Calculated properties

HSE06 gives rhombohedral Ca<sub>3</sub>SnO (R-3m) a formation energy from the elements of -1.66 eV atom⁻¹.

r2SCAN gives SrPtPb (Pnma) a formation energy from the elements of -0.79 eV atom⁻¹.

r²SCAN+rVV10 gives tetragonal GeAs<sub>4</sub>S<sub>4</sub> (I4<sub>1</sub>/a) a formation energy from the elements of -0.14 eV atom⁻¹.

r2SCAN gives CsKPdI6 (F-43m) a formation energy from the elements of -0.74 eV atom⁻¹.

r2SCAN predicts that triclinic NbMoO<sub>5</sub>(OH) (P1) has a formation energy from the elements of -2.19 eV atom⁻¹.

r2SCAN predicts that triclinic CaZn(SCN)<sub>4</sub> (P-1) has a formation energy from the elements of -0.22 eV atom⁻¹.

r2SCAN predicts that tetragonal Cu<sub>2</sub>CdBr<sub>4</sub> (I-4) has a formation energy from the elements of -0.62 eV atom⁻¹.

When MgCl2 (R-3m) is measured, the formation enthalpy is -641.4 kJ/mol, or -2.216 eV/atom (298 K, experimental value from the JANAF tables). HSE06 gives orthorhombic magnesium dichloride (MgCl<sub>2</sub>) (Pnma) a formation energy from the elements of -2.00 eV atom⁻¹.

r²SCAN+D4 predicts that tetragonal LiYCl<sub>4</sub> (I4<sub>1</sub>/a) has a formation energy from the elements of -2.49 eV atom⁻¹.

r2SCAN gives hexagonal BST50 (BaSrTi<sub>2</sub>O<sub>6</sub>) (P6<sub>3</sub>/mmc) a formation energy from the elements of -3.36 eV atom⁻¹.

r2SCAN gives Y5RuGa (P-1) a formation energy from the elements of -0.37 eV atom⁻¹.

r²SCAN+rVV10 predicts that tetragonal LiGaSnSe<sub>4</sub> (I-4) has a formation energy from the elements of -0.76 eV atom⁻¹.

HSE06 predicts that LiNbO3-type ZnSnO3 (R3c) has a formation energy from the elements of -1.59 eV atom⁻¹.

r2SCAN predicts that LiCu4Be (P-6m2) has a formation energy from the elements of 0.07 eV atom⁻¹.

r²SCAN+rVV10 gives tetragonal barium ditelluride (BaTe<sub>2</sub>) (I4/mcm) a formation energy from the elements of -1.43 eV atom⁻¹.

r2SCAN gives rhombohedral Ca<sub>2</sub>ZrTiO<sub>6</sub> (R3) a formation energy from the elements of -3.48 eV atom⁻¹.

r²SCAN+rVV10 predicts that triclinic Ti<sub>2</sub>O<sub>3</sub>(C<sub>2</sub>O<sub>4</sub>) (P-1) has a formation energy from the elements of -2.31 eV atom⁻¹.

r²SCAN+rVV10 predicts that orthorhombic K<sub>2</sub>NiP (Amm2) has a formation energy from the elements of -0.34 eV atom⁻¹.

r2SCAN predicts that tetragonal ErZn<sub>2</sub>Ga<sub>2</sub> (I4/mmm) has a formation energy from the elements of -0.49 eV atom⁻¹.

r2SCAN predicts that NaTl2PO4 (P21/m) has a formation energy from the elements of -1.89 eV atom⁻¹.

r2SCAN predicts that half-Heusler NbCoSn has a formation energy from the elements of -0.30 eV atom⁻¹.

Experiment gives TiO (phase not stated) a formation enthalpy of -542.9 kJ/mol (298 K). r²SCAN+rVV10 predicts that cubic titanium monoxide (TiO) (Pm-3m) has a formation energy from the elements of -2.71 eV atom⁻¹.

rev-vdW-DF2 gives orthorhombic Ca<sub>2</sub>AgSbTe<sub>4</sub> (Cmmm) a formation energy from the elements of -0.86 eV atom⁻¹.

r2SCAN gives orthorhombic Hf<sub>2</sub>TiSb (Cmcm) a formation energy from the elements of -0.30 eV atom⁻¹.